{"formula": "BaAg2GeS4", "sg": "No. 23", "xc": "r²SCAN+rVV10", "remark": "without LO-TO splitting", "highest optical phonon frequency at Γ [1/cm]": 391}
{"formula": "NaSc(CN2)2", "sg": "No. 10", "xc": "r²SCAN, of the electrons alone", "refractive index anisotropy (Δn)": 0.790, "refractive index n": 2.051}
{"formula": "sodium hydrosulfide (NaHS)", "sg": "No. 160", "xc": "r²SCAN with independent particles and r²SCAN's gap", "ε∞ (IPA)": 3.38, "reciprocal dispersive power": 20.6, "polarization anisotropy of the absorption onset [eV]": 1.14}
{"formula": "tiemannite (mercury selenide)", "xc": "GGA-PBEsol", "magnetization M [Bohr magnetons per atom]": 0.00}
{"formula": "lead tin fluoride (PbSnF4)", "sg": "No. 39", "xc": "r²SCAN+rVV10", "remark": "without LO-TO splitting", "highest optical phonon frequency at Γ [1/cm]": 430}
{"formula": "BiPaO4", "sg": "No. 141", "xc": "GGA-PBEsol", "remark": "without LO-TO splitting", "highest optical phonon frequency at Γ [1/cm]": 623}
{"formula": "RbCdScTe3", "sg": "No. 63", "xc": "GGA-PBEsol", "formation energy [eV per atom]": -0.94}
{"formula": "Sr2PbO3", "sg": "No. 44", "xc": "r²SCAN+rVV10", "magnetization M [Bohr magnetons per atom]": 0.00}
{"formula": "WRu3B8", "sg": "No. 25", "xc": "time-dependent LDA", "energy loss at the strongest EEL peak by time-dependent density functional theory [eV]": 27.1}
{"formula": "Sc2NbAlC", "sg": "No. 123", "xc": "r²SCAN+rVV10", "mean atomic volume [Å^3/atom]": 17.0}
{"formula": "Bi2MgGeTe5", "sg": "P3m1", "xc": "r2SCAN meta-GGA", "mean atomic volume [Å^3/atom]": 32.2}
{"formula": "Ba3PtHg", "sg": "No. 107", "xc": "r2SCAN meta-GGA", "magnetization M [Bohr magnetons per atom]": 0.00}
{"formula": "γ-titanium aluminide", "xc": "GGA-PBEsol", "ρel-ph (T = 300 K, lowest-resistivity direction) [μΩ-cm]": 16.43, "electrical resistivity anisotropy ratio (max/min)": 1.80, "resistivity due to phonon scattering at 77 K, calculated with Ziman's formula [μΩ-cm]": 2.40, "relative temperature coefficient of the electron-phonon resistivity, d(ln ρ)/dT, at 300 K [% per K]": 0.38, "Drude scattering time τ at 300 K [fs]": 10.4, "unscreened plasma energy ħω_p calculated with the PBEsol functional [eV]": 4.93}
{"formula": "Sr2H2(BH4)Br", "sg": "No. 160", "xc": "r2SCAN meta-GGA", "crystal density [g/cm³]": 2.87, "energy relative to the most stable decomposition products [meV atom⁻¹]": 40, "cohesive energy per atom [eV per atom]": 3.29}
{"formula": "Hg3AsS4Cl", "sg": "No. 186", "case": "temperature: 300, bands: hse06, carriers: electrons, doping: 19", "xc": "r²SCAN's bands fitted to HSE06's (with spin-orbit coupling)", "energy gap Eg of the band structure used, at the HSE06+SOC level [eV]": 2.22}
{"formula": "trisodium phosphate (Na3PO4)", "sg": "No. 62", "xc": "r²SCAN, of the electrons alone, at long wavelengths", "refractive index n": 1.497, "refractive index anisotropy (Δn)": 0.008, "lab value": "Na3PO4 (P-421c): refractive index = 1.508 (at 589 nm, greatest principal value)"}
{"formula": "Rb5LaO4", "sg": "No. 59", "xc": "an optimally tuned hybrid with spin-orbit coupling", "calculated bandgap energy [eV]": 3.83}
{"formula": "CuCrS2", "sg": "R3m", "xc": "HSE06 hybrid DFT", "calculated bandgap energy [eV]": 1.54, "lab value": "CuCrS2 (R3m): band gap = 0.83 eV (nanostructure, UV-vis-NIR absorption)"}
{"formula": "Zn2GaO2(BO3)", "sg": "Pbam", "xc": "r2SCAN meta-GGA", "hole effective mass in the heaviest direction [m_0]": 4.50, "energy separation to the next band at the valence band maximum [eV]": 0.39, "smallest vertical gap to the next band up among states near the conduction band edge [eV]": 1.31, "smallest separation ΔE_min to the next band for near-edge hole states [eV]": 0.13, "splitting between the spin-up and spin-down conduction band minima [eV]": 0.00, "energy separation between the VBM and the opposite-spin valence band edge [eV]": 0.00}
{"formula": "Zr3P2Te", "sg": "No. 194", "xc": "r²SCAN, from the optical spectrum", "ħω_p (Drude) [eV]": 3.39}
{"formula": "Hf2SnC MAX phase", "sg": "P63/mmc", "xc": "phonons alone in PBEsol, at 300 K", "electron mean free path at 300 K [nm]": 10.5}
{"formula": "CsTlF4", "sg": "No. 123", "xc": "r2SCAN meta-GGA", "remark": "without LO-TO splitting", "highest optical phonon frequency at Γ [1/cm]": 471}
{"formula": "SrReN3", "sg": "No. 9", "xc": "BEEF-vdW", "formation energy [eV per atom]": -0.46}
{"formula": "BiCdO2(IO3)", "sg": "No. 39", "xc": "r²SCAN+D4", "mean atomic volume [Å^3/atom]": 17.6}